First-principles data

When Li2ZrF6 (lithium hexafluorozirconate) in P-31m is calculated with QSGW, the theoretical smallest valence-to-conduction band gap at the same k-point is 13.25 eV.
When BaNiF6 in R-3m (-1% uniaxial strain along [1-100]) is calculated with r2SCAN, the theoretical smallest valence-to-conduction band gap at the same k-point is 2.207 eV.
We ran LDA on Ba4SeTe3 in Cmmm (+1.6% biaxial strain in the (001) plane) and found that its theoretical smallest valence-to-conduction band gap at the same k-point is 1.492 eV.
We ran HLE17 on Cu4TiS4 in I-42m and found that its theoretical smallest valence-to-conduction band gap at the same k-point is 1.879 eV.
When Sr4SnAs (strontium tin arsenide) in Cmcm is calculated with PBEsol0 (remark: doubtful), the theoretical smallest valence-to-conduction band gap at the same k-point is 0.533 eV.
When BaMg2N2 (barium magnesium nitride) in P-3m1 (at 3 GPa) is calculated with PBEsol, the theoretical smallest valence-to-conduction band gap at the same k-point is 1.269 eV.
We ran r²SCAN50 on CsCdP (cesium cadmium phosphide) in P63/mmc and found that its theoretical smallest valence-to-conduction band gap at the same k-point is 3.151 eV.
When MgLiVO4 (Cmcm) at ambient pressure is measured, the band gap is 3.43 eV (powder, UV-Vis diffuse reflectance). When MgLiVO4 (magnesium lithium vanadium oxide) in Cmcm (at 10 GPa) is calculated with r2SCAN, the theoretical smallest valence-to-conduction band gap at the same k-point is 3.893 eV.
We ran HSE12s on CaZnP (calcium zinc phosphide) in C2/m (+3% uniaxial strain along [010]) and found that its theoretical smallest valence-to-conduction band gap at the same k-point is 1.157 eV, its E_strain is 4.595 meV per atom and its applied uniaxial stress (σ > 0 for tension) is 2.164 GPa.
When Al2SeSBr2 in P-1 (on the lattice of Al2SeSCl2) is calculated with HSE12+SOC, the theoretical smallest valence-to-conduction band gap at the same k-point is 4.508 eV.
When Sc2Ge2S7 in C2/m is calculated with HSE06, the theoretical smallest valence-to-conduction band gap at the same k-point is 1.946 eV.
When AuAg3CsRbP2 in Cm is calculated with HISS+SOC, the theoretical smallest valence-to-conduction band gap at the same k-point is 1.668 eV.